At the r2SCAN+rVV10 level, LiGaGe-type LiBeSb [P63mc] shows a lattice thermal conductivity along the a axis at 300 K from the Boltzmann transport equation with r2SCAN of 9.78 W/m·K, a κ$_L$ along b at 300 K (r2SCAN, phonon BTE) of 9.78 W/m·K, a lattice thermal conductivity along the c axis at 300 K (BTE, r2SCAN) of 11.93 W/m·K, a thermal-conductivity-weighted median phonon mean free path at 300 K from r2SCAN BTE calculations of 43.8 nm, an average lattice thermal conductivity κ$_L$ at 300 K without isotope scattering (Boltzmann transport equation, r2SCAN) of 10.72 W/m·K and a four-phonon contribution to the total scattering rate of heat-carrying phonons at 300 K (BTE, r2SCAN) of 17.0 %. At the DFT (r2SCAN) level, CdBe$_3$Te$_4$ [#215] shows a lattice thermal conductivity along the a axis at 300 K from the Boltzmann transport equation with r2SCAN of 11.05 W/m·K, a κ$_L$ along b at 300 K (r2SCAN, phonon BTE) of 11.05 W/m·K, a lattice thermal conductivity along the c axis at 300 K (BTE, r2SCAN) of 11.05 W/m·K, a thermal-conductivity-weighted median phonon mean free path at 300 K from r2SCAN BTE calculations of 125.7 nm, an average lattice thermal conductivity κ$_L$ at 300 K without isotope scattering (Boltzmann transport equation, r2SCAN) of 11.65 W/m·K and a four-phonon contribution to the total scattering rate of heat-carrying phonons at 300 K (BTE, r2SCAN) of 8.6 %. At the DFT (r2SCAN) level, perovskite YScO$_3$ shows a lattice thermal conductivity along the a axis at 300 K from the Boltzmann transport equation with r2SCAN of 3.59 W/m·K, a κ$_L$ along b at 300 K (r2SCAN, phonon BTE) of 3.33 W/m·K, a lattice thermal conductivity along the c axis at 300 K (BTE, r2SCAN) of 3.52 W/m·K, a thermal-conductivity-weighted median phonon mean free path at 300 K from r2SCAN BTE calculations of 28.9 nm, an average lattice thermal conductivity κ$_L$ at 300 K without isotope scattering (Boltzmann transport equation, r2SCAN) of 3.49 W/m·K and a four-phonon contribution to the total scattering rate of heat-carrying phonons at 300 K (BTE, r2SCAN) of 18.1 %. Experimentally, YScO3 (cubic sesquioxide, Ia-3) has a thermal conductivity of 4.1 W/(m K) (single crystal, undoped). At the r2SCAN+rVV10 level, Er$_2$GaSe [#63] (remark: without scattering by electrons; metallic, and in good metals electrons carry most of the heat; the lattice part leaves out scattering by electrons, so may be too high) shows a lattice thermal conductivity along the a axis at 300 K from the Boltzmann transport equation with r2SCAN of 10.08 W/m·K, a κ$_L$ along b at 300 K (r2SCAN, phonon BTE) of 6.14 W/m·K, a lattice thermal conductivity along the c axis at 300 K (BTE, r2SCAN) of 10.32 W/m·K, an average lattice thermal conductivity κ$_L$ at 300 K without isotope scattering (Boltzmann transport equation, r2SCAN) of 8.97 W/m·K and a max. principal κ$_L$ (300 K, BTE, r2SCAN) of 10.32 W/m·K. According to DFT (r2SCAN), Ag$_2$InGaO$_4$ [#164] has a lattice thermal conductivity along the a axis at 300 K from the Boltzmann transport equation with r2SCAN of 11.18 W/m·K, a κ$_L$ along b at 300 K (r2SCAN, phonon BTE) of 11.18 W/m·K, a lattice thermal conductivity along the c axis at 300 K (BTE, r2SCAN) of 17.79 W/m·K, a thermal-conductivity-weighted median phonon mean free path at 300 K from r2SCAN BTE calculations of 45.3 nm, an average lattice thermal conductivity κ$_L$ at 300 K without isotope scattering (Boltzmann transport equation, r2SCAN) of 13.49 W/m·K and a four-phonon contribution to the total scattering rate of heat-carrying phonons at 300 K (BTE, r2SCAN) of 13.8 %. At the r2SCAN+rVV10 level, Cd$_2$Sn$_2$Sb$_3$As [#5] (remark: without scattering by electrons) shows a lattice thermal conductivity along the a axis at 300 K from the Boltzmann transport equation with r2SCAN of 4.50 W/m·K, a κ$_L$ along b at 300 K (r2SCAN, phonon BTE) of 4.59 W/m·K, a lattice thermal conductivity along the c axis at 300 K (BTE, r2SCAN) of 4.28 W/m·K, an average lattice thermal conductivity κ$_L$ at 300 K without isotope scattering (Boltzmann transport equation, r2SCAN) of 4.46 W/m·K and a max. principal κ$_L$ (300 K, BTE, r2SCAN) of 4.59 W/m·K. According to DFT (r2SCAN), YHfCoAs2 [P63mc] has a lattice thermal conductivity along the a axis at 300 K from the Boltzmann transport equation with r2SCAN of 9.16 W/m·K, a κ$_L$ along b at 300 K (r2SCAN, phonon BTE) of 9.16 W/m·K, a lattice thermal conductivity along the c axis at 300 K (BTE, r2SCAN) of 5.90 W/m·K, a thermal-conductivity-weighted median phonon mean free path at 300 K from r2SCAN BTE calculations of 31.8 nm, an average lattice thermal conductivity κ$_L$ at 300 K without isotope scattering (Boltzmann transport equation, r2SCAN) of 8.11 W/m·K and a four-phonon contribution to the total scattering rate of heat-carrying phonons at 300 K (BTE, r2SCAN) of 3.1 %. At the r2SCAN+rVV10 level, AgIn$_2$PS$_2$ [#119] shows a lattice thermal conductivity along the a axis at 300 K from the Boltzmann transport equation with r2SCAN of 1.97 W/m·K, a κ$_L$ along b at 300 K (r2SCAN, phonon BTE) of 1.97 W/m·K, a lattice thermal conductivity along the c axis at 300 K (BTE, r2SCAN) of 0.60 W/m·K, a thermal-conductivity-weighted median phonon mean free path at 300 K from r2SCAN BTE calculations of 7.9 nm, an average lattice thermal conductivity κ$_L$ at 300 K without isotope scattering (Boltzmann transport equation, r2SCAN) of 1.52 W/m·K and a four-phonon contribution to the total scattering rate of heat-carrying phonons at 300 K (BTE, r2SCAN) of 36.3 %. At the r2SCAN+rVV10 level, In4AsP3 [Amm2] shows a lattice thermal conductivity along the a axis at 300 K from the Boltzmann transport equation with r2SCAN of 37.14 W/m·K, a κ$_L$ along b at 300 K (r2SCAN, phonon BTE) of 33.14 W/m·K, a lattice thermal conductivity along the c axis at 300 K (BTE, r2SCAN) of 34.19 W/m·K, a thermal-conductivity-weighted median phonon mean free path at 300 K from r2SCAN BTE calculations of 610.0 nm, an average lattice thermal conductivity κ$_L$ at 300 K without isotope scattering (Boltzmann transport equation, r2SCAN) of 34.95 W/m·K and a four-phonon contribution to the total scattering rate of heat-carrying phonons at 300 K (BTE, r2SCAN) of 29.7 %. According to DFT (r2SCAN), Co$_2$O$_3$ [#60] has a lattice thermal conductivity along the a axis at 300 K from the Boltzmann transport equation with r2SCAN of 49.47 W/m·K, a κ$_L$ along b at 300 K (r2SCAN, phonon BTE) of 64.70 W/m·K, a lattice thermal conductivity along the c axis at 300 K (BTE, r2SCAN) of 61.86 W/m·K, a thermal-conductivity-weighted median phonon mean free path at 300 K from r2SCAN BTE calculations of 100.7 nm, an average lattice thermal conductivity κ$_L$ at 300 K without isotope scattering (Boltzmann transport equation, r2SCAN) of 58.79 W/m·K and a four-phonon contribution to the total scattering rate of heat-carrying phonons at 300 K (BTE, r2SCAN) of 1.0 %. According to r2SCAN+rVV10, Bi$_2$SeS$_2$ [#166] has a lattice thermal conductivity along the a axis at 300 K from the Boltzmann transport equation with r2SCAN of 3.11 W/m·K, a κ$_L$ along b at 300 K (r2SCAN, phonon BTE) of 3.11 W/m·K, a lattice thermal conductivity along the c axis at 300 K (BTE, r2SCAN) of 0.92 W/m·K, a thermal-conductivity-weighted median phonon mean free path at 300 K from r2SCAN BTE calculations of 31.1 nm, an average lattice thermal conductivity κ$_L$ at 300 K without isotope scattering (Boltzmann transport equation, r2SCAN) of 2.39 W/m·K and a four-phonon contribution to the total scattering rate of heat-carrying phonons at 300 K (BTE, r2SCAN) of 8.6 %. Experiment gives Bi2SeS2 (Pnma) a thermal conductivity of 0.72 W/(m K) (polycrystal, 98% dense, 295 K, less the electrons' part, laser flash). According to DFT (r2SCAN), K2PdP2 [Cmcm] has a lattice thermal conductivity along the a axis at 300 K from the Boltzmann transport equation with r2SCAN of 0.97 W/m·K, a κ$_L$ along b at 300 K (r2SCAN, phonon BTE) of 0.80 W/m·K, a lattice thermal conductivity along the c axis at 300 K (BTE, r2SCAN) of 1.45 W/m·K, a thermal-conductivity-weighted median phonon mean free path at 300 K from r2SCAN BTE calculations of 9.7 nm, an average lattice thermal conductivity κ$_L$ at 300 K without isotope scattering (Boltzmann transport equation, r2SCAN) of 1.08 W/m·K and a four-phonon contribution to the total scattering rate of heat-carrying phonons at 300 K (BTE, r2SCAN) of 14.7 %. According to DFT (r2SCAN), chalcopyrite CdSiP$_2$ has a lattice thermal conductivity along the a axis at 300 K from the Boltzmann transport equation with r2SCAN of 13.22 W/m·K, a κ$_L$ along b at 300 K (r2SCAN, phonon BTE) of 13.22 W/m·K, a lattice thermal conductivity along the c axis at 300 K (BTE, r2SCAN) of 12.02 W/m·K, a thermal-conductivity-weighted median phonon mean free path at 300 K from r2SCAN BTE calculations of 394.9 nm, an average lattice thermal conductivity κ$_L$ at 300 K without isotope scattering (Boltzmann transport equation, r2SCAN) of 13.16 W/m·K and a four-phonon contribution to the total scattering rate of heat-carrying phonons at 300 K (BTE, r2SCAN) of 11.1 %. In the lab, it shows a thermal conductivity of 13.6 W/(m K) (295 K) and a thermal conductivity of 13.6 W/(m K) (chalcopyrite, single crystal). According to DFT (r2SCAN), Yb$_2$ZnSe$_4$ [#227] (remark: without scattering by electrons or spins) has a lattice thermal conductivity along the a axis at 300 K from the Boltzmann transport equation with r2SCAN of 4.47 W/m·K, a κ$_L$ along b at 300 K (r2SCAN, phonon BTE) of 4.47 W/m·K, a lattice thermal conductivity along the c axis at 300 K (BTE, r2SCAN) of 4.47 W/m·K, an average lattice thermal conductivity κ$_L$ at 300 K without isotope scattering (Boltzmann transport equation, r2SCAN) of 4.52 W/m·K and a max. principal κ$_L$ (300 K, BTE, r2SCAN) of 4.47 W/m·K. At the r2SCAN+rVV10 level, Ca$_3$Te$_2$S [#15] shows a lattice thermal conductivity along the a axis at 300 K from the Boltzmann transport equation with r2SCAN of 2.30 W/m·K, a κ$_L$ along b at 300 K (r2SCAN, phonon BTE) of 2.07 W/m·K, a lattice thermal conductivity along the c axis at 300 K (BTE, r2SCAN) of 2.42 W/m·K, a thermal-conductivity-weighted median phonon mean free path at 300 K from r2SCAN BTE calculations of 50.9 nm, an average lattice thermal conductivity κ$_L$ at 300 K without isotope scattering (Boltzmann transport equation, r2SCAN) of 2.23 W/m·K and a four-phonon contribution to the total scattering rate of heat-carrying phonons at 300 K (BTE, r2SCAN) of 18.4 %. At the DFT (r2SCAN) level, alpha-Mg$_2$C$_3$ shows a lattice thermal conductivity along the a axis at 300 K from the Boltzmann transport equation with r2SCAN of 33.24 W/m·K, a κ$_L$ along b at 300 K (r2SCAN, phonon BTE) of 23.76 W/m·K, a lattice thermal conductivity along the c axis at 300 K (BTE, r2SCAN) of 30.53 W/m·K, a thermal-conductivity-weighted median phonon mean free path at 300 K from r2SCAN BTE calculations of 67.0 nm, an average lattice thermal conductivity κ$_L$ at 300 K without isotope scattering (Boltzmann transport equation, r2SCAN) of 30.69 W/m·K and a four-phonon contribution to the total scattering rate of heat-carrying phonons at 300 K (BTE, r2SCAN) of 6.2 %. According to DFT (r2SCAN), Cu$_2$SiTe$_2$Se [#36] has a lattice thermal conductivity along the a axis at 300 K from the Boltzmann transport equation with r2SCAN of 4.92 W/m·K, a κ$_L$ along b at 300 K (r2SCAN, phonon BTE) of 4.84 W/m·K, a lattice thermal conductivity along the c axis at 300 K (BTE, r2SCAN) of 5.14 W/m·K, a thermal-conductivity-weighted median phonon mean free path at 300 K from r2SCAN BTE calculations of 120.2 nm, an average lattice thermal conductivity κ$_L$ at 300 K without isotope scattering (Boltzmann transport equation, r2SCAN) of 5.05 W/m·K and a Γ$_{4ph}$/Γ$_{total}$ of heat-carrying phonons (r2SCAN, 300 K) of 13.1 %. According to DFT (r2SCAN), half-Heusler ScNiSb has a lattice thermal conductivity along the a axis at 300 K from the Boltzmann transport equation with r2SCAN of 14.38 W/m·K, a κ$_L$ along b at 300 K (r2SCAN, phonon BTE) of 14.38 W/m·K, a lattice thermal conductivity along the c axis at 300 K (BTE, r2SCAN) of 14.38 W/m·K, a thermal-conductivity-weighted median phonon mean free path at 300 K from r2SCAN BTE calculations of 45.0 nm, an average lattice thermal conductivity κ$_L$ at 300 K without isotope scattering (Boltzmann transport equation, r2SCAN) of 14.84 W/m·K and a four-phonon contribution to the total scattering rate of heat-carrying phonons at 300 K (BTE, r2SCAN) of 4.2 %. In experiments on ScNiSb (F-43m), the thermal conductivity is 8.1 W/(m K) (295 K, measured total). At the DFT (r2SCAN) level, Zn3Te2Se [Cc] shows a lattice thermal conductivity along the a axis at 300 K from the Boltzmann transport equation with r2SCAN of 10.84 W/m·K, a κ$_L$ along b at 300 K (r2SCAN, phonon BTE) of 9.80 W/m·K, a lattice thermal conductivity along the c axis at 300 K (BTE, r2SCAN) of 10.91 W/m·K, a thermal-conductivity-weighted median phonon mean free path at 300 K from r2SCAN BTE calculations of 147.6 nm, an average lattice thermal conductivity κ$_L$ at 300 K without isotope scattering (Boltzmann transport equation, r2SCAN) of 10.80 W/m·K and a four-phonon contribution to the total scattering rate of heat-carrying phonons at 300 K (BTE, r2SCAN) of 14.5 %. At the DFT (r2SCAN) level, CaAsP$_2$ [#2] (remark: without scattering by electrons) shows a lattice thermal conductivity along the a axis at 300 K from the Boltzmann transport equation with r2SCAN of 5.01 W/m·K, a κ$_L$ along b at 300 K (r2SCAN, phonon BTE) of 3.09 W/m·K, a lattice thermal conductivity along the c axis at 300 K (BTE, r2SCAN) of 4.60 W/m·K, an average lattice thermal conductivity κ$_L$ at 300 K without isotope scattering (Boltzmann transport equation, r2SCAN) of 4.16 W/m·K and a max. principal κ$_L$ (300 K, BTE, r2SCAN) of 5.14 W/m·K. According to DFT (r2SCAN), Al$_2$GeTe [#122] has a lattice thermal conductivity along the a axis at 300 K from the Boltzmann transport equation with r2SCAN of 22.91 W/m·K, a κ$_L$ along b at 300 K (r2SCAN, phonon BTE) of 22.91 W/m·K, a lattice thermal conductivity along the c axis at 300 K (BTE, r2SCAN) of 21.44 W/m·K, a thermal-conductivity-weighted median phonon mean free path at 300 K from r2SCAN BTE calculations of 374.0 nm, an average lattice thermal conductivity κ$_L$ at 300 K without isotope scattering (Boltzmann transport equation, r2SCAN) of 23.65 W/m·K and a four-phonon contribution to the total scattering rate of heat-carrying phonons at 300 K (BTE, r2SCAN) of 9.0 %. According to r2SCAN+rVV10, Sn$_3$S$_4$ [#12] has a lattice thermal conductivity along the a axis at 300 K from the Boltzmann transport equation with r2SCAN of 1.21 W/m·K, a κ$_L$ along b at 300 K (r2SCAN, phonon BTE) of 2.20 W/m·K, a lattice thermal conductivity along the c axis at 300 K (BTE, r2SCAN) of 0.66 W/m·K, a thermal-conductivity-weighted median phonon mean free path at 300 K from r2SCAN BTE calculations of 6.4 nm, an average lattice thermal conductivity κ$_L$ at 300 K without isotope scattering (Boltzmann transport equation, r2SCAN) of 1.33 W/m·K and a four-phonon contribution to the total scattering rate of heat-carrying phonons at 300 K (BTE, r2SCAN) of 17.4 %. At the DFT (r2SCAN) level, LiMgInO$_3$ [#44] shows a lattice thermal conductivity along the a axis at 300 K from the Boltzmann transport equation with r2SCAN of 9.32 W/m·K, a κ$_L$ along b at 300 K (r2SCAN, phonon BTE) of 8.60 W/m·K, a lattice thermal conductivity along the c axis at 300 K (BTE, r2SCAN) of 5.56 W/m·K, a thermal-conductivity-weighted median phonon mean free path at 300 K from r2SCAN BTE calculations of 61.3 nm, an average lattice thermal conductivity κ$_L$ at 300 K without isotope scattering (Boltzmann transport equation, r2SCAN) of 7.85 W/m·K and a four-phonon contribution to the total scattering rate of heat-carrying phonons at 300 K (BTE, r2SCAN) of 12.5 %. At the r2SCAN+rVV10 level, BeSnP$_2$ [#122] shows a lattice thermal conductivity along the a axis at 300 K from the Boltzmann transport equation with r2SCAN of 36.43 W/m·K, a κ$_L$ along b at 300 K (r2SCAN, phonon BTE) of 36.43 W/m·K, a lattice thermal conductivity along the c axis at 300 K (BTE, r2SCAN) of 32.57 W/m·K, a thermal-conductivity-weighted median phonon mean free path at 300 K from r2SCAN BTE calculations of 414.6 nm, an average lattice thermal conductivity κ$_L$ at 300 K without isotope scattering (Boltzmann transport equation, r2SCAN) of 41.46 W/m·K and a four-phonon contribution to the total scattering rate of heat-carrying phonons at 300 K (BTE, r2SCAN) of 6.7 %.